{"compound": "indium mononitride (InN)", "method": "DFT (PBEsol)", "bulk modulus [GPa]": 136, "experimental value": "bulk modulus 125.5 GPa (wurtzite, fitted with unusually high pressure derivative 12.7, angle-dispersive X-ray diffraction)"}
{"compound": "bct indium metal", "method": "hybrid DFT (HSE06)", "atomic volume [Å³/atom]": 26.6, "experimental value": "volume 26.02 Å³/atom (diffraction)"}
{"compound": "europium iron garnet (EuIG)", "method": "HSEsol", "calculated E_gap [eV]": 2.79}
{"compound": "chromium gallium carbide (Cr2GaC)", "space_group": "P6_3/mmc", "method": "LAK", "unit-cell edge length a [angstrom]": 2.997, "length of lattice vector c [angstrom]": 12.769, "experimental value": "a = 2.88, c = 12.61 Å"}
{"compound": "CeRhAs", "space_group": "Pnma", "method": "vdW-DF-cx", "stiffness matrix element C33 [GPa]": 226, "stiffness matrix element C44 [GPa]": 41.7, "stiffness matrix element C66 [GPa]": 45.6}
{"compound": "skutterudite LaOs4Sb12", "method": "RPBE", "formation energy [eV per atom]": -0.16}
{"compound": "1T-titanium(IV) selenide", "space_group": "P-3m1", "method": "OFR2", "unit-cell edge length a [angstrom]": 3.517, "length of lattice vector c [angstrom]": 6.113, "experimental value": "a = 3.527, c = 5.994 Å (1T, normal (high-temperature) phase)"}
{"compound": "antimony selenide iodide (SbSeI)", "space_group": "Pnma", "method": "vdW-DF-cx", "atomic volume [Å³/atom]": 30.8, "experimental value": "volume 31.15 Å³/atom (diffraction)"}
{"compound": "C15 NbCo2", "method": "DFT (r2SCAN)", "net spin moment [μB/atom]": 1.11}
{"compound": "Ba4Ge3S9Cl2", "space_group": "P63", "method": "SCAN", "formation energy [eV per atom]": -1.61}
{"compound": "KAg2SbS4", "space_group": "I-42m", "method": "HSE06, corrected for spin-orbit coupling", "formation energy [eV per atom]": -0.47}
{"compound": "ilmenite NiTiO3", "space_group": "R-3", "method": "r²SCAN+rVV10", "remark": "without LO-TO splitting", "highest phonon wavenumber at q = 0 (without LO–TO splitting) [cm^-1]": 700, "experimental value": "highest zone-centre phonon 705 cm⁻¹ (powder, Raman spectroscopy)"}
{"compound": "defect chalcopyrite mercury selenogallate", "method": "HSEsol", "unit-cell edge length a [angstrom]": 5.725, "length of lattice vector c [angstrom]": 10.756, "experimental value": "a = 5.711, c = 10.814 Å (powder XRD)"}
{"compound": "spinel CuRh2S4", "method": "PBE+D3", "atomic volume [Å³/atom]": 16.6, "experimental value": "volume 16.76 Å³/atom (diffraction)"}
{"compound": "lanthanum calcium oxoborate (Ca4LaO(BO3)3)", "space_group": "Cm", "method": "RPBE", "unit-cell edge length a [angstrom]": 8.300, "lattice constant b [angstrom]": 16.426, "length of lattice vector c [angstrom]": 3.700, "∠(a, c) [°]": 101.56, "experimental value": "a = 8.168, b = 16.081, c = 3.63 Å (X-ray diffraction, on the paper's own axes)"}
{"compound": "chalcopyrite cadmium silicon diphosphide", "method": "DFT (PBE)", "stiffness matrix element C33 [GPa]": 100, "stiffness matrix element C44 [GPa]": 52.9, "stiffness matrix element C66 [GPa]": 49.8}
{"compound": "H-phase Ti2CS", "method": "SCAN", "formation energy [eV per atom]": -1.43}
{"compound": "LaIr2", "space_group": "Fd-3m", "method": "MS2", "formation energy [eV per atom]": -0.67}
{"compound": "Tl3AsS4", "space_group": "Pnma", "method": "r²SCAN+D3", "remark": "D3 may have made this false", "formation energy [eV per atom]": -0.38}
{"compound": "caesium hydroxide (CsOH)", "space_group": "Cmc2_1", "method": "MS2", "atomic volume [Å³/atom]": 18.6}
{"compound": "hcp Cd", "space_group": "P63/mmc", "method": "r²SCAN+D4", "atomic volume [Å³/atom]": 21.7, "experimental value": "volume 21.59 Å³/atom (diffraction)"}
{"compound": "C14 GdRu2", "method": "hybrid DFT (HSE06)", "net spin moment [μB/atom]": 1.99, "experimental value": "saturation moment per atom 2.1 μB (MgZn2 type, 0 K)"}
{"compound": "bcc elemental barium", "method": "BLYP", "stiffness matrix element C33 [GPa]": 10.6, "stiffness matrix element C44 [GPa]": 9.1, "stiffness matrix element C66 [GPa]": 9.1, "experimental value": "C44 10 GPa (bcc)"}
{"compound": "coulsonite (FeV2O4)", "method": "BLYP", "unit-cell edge length a [angstrom]": 8.506, "experimental value": "a = 8.46 Å (spinel, X-ray diffraction)"}
{"compound": "diiron phosphide (Fe2P)", "space_group": "P-62m", "method": "vdW-DF3-opt2", "bulk modulus [GPa]": 219, "experimental value": "bulk modulus 165 GPa (powder)"}
{"compound": "jacobsite (manganous ferrite)", "method": "r²SCAN+D3", "remark": "D3 may have made this false", "spin moment per Mn atom [Bohr magnetons]": 3.66, "spin moment per Fe atom [Bohr magnetons]": 3.86, "experimental value": "ordered moment 4.6 μB (spinel, for Mn, 4.2 K, tetrahedral A site, neutron diffraction), ordered moment 3.78 μB (spinel, for Fe, 300 K, octahedral B-site average, about 90% Fe, rest Mn, neutron diffraction)"}
{"compound": "GdFeO3", "space_group": "Pnma", "method": "BLYP", "static dielectric constant": 76.9}
{"compound": "L21 Ni2HfAl", "method": "PBE+D3", "formation energy [eV per atom]": -0.64, "experimental value": "formation enthalpy -232.8 kJ/mol, or -0.6032 eV/atom (high-temperature direct synthesis calorimetry)"}
{"compound": "β-gallium monosulfide", "space_group": "P6_3/mmc", "method": "r²SCAN+D4", "stiffness matrix element C33 [GPa]": 35.3, "stiffness matrix element C44 [GPa]": 9.3, "stiffness matrix element C66 [GPa]": 45.6, "experimental value": "C33 36 GPa (295 K, ultrasound), C44 9.8 GPa (Brillouin scattering by Polian et al.), C66 44.3 GPa (Brillouin scattering by Polian et al.)"}
{"compound": "Tl4PbTe3", "space_group": "I4/mcm", "method": "r²SCAN-L", "atomic volume [Å³/atom]": 34.0, "experimental value": "volume 31.96 Å³/atom (diffraction)"}
{"compound": "LaRh", "space_group": "Cmcm", "method": "LAK", "atomic volume [Å³/atom]": 25.4}
{"compound": "defect chalcopyrite mercury indium selenide", "method": "HSE06, corrected for spin-orbit coupling", "calculated E_gap [eV]": 1.35, "experimental value": "band gap 1.58 eV (experimental column of Table 2)"}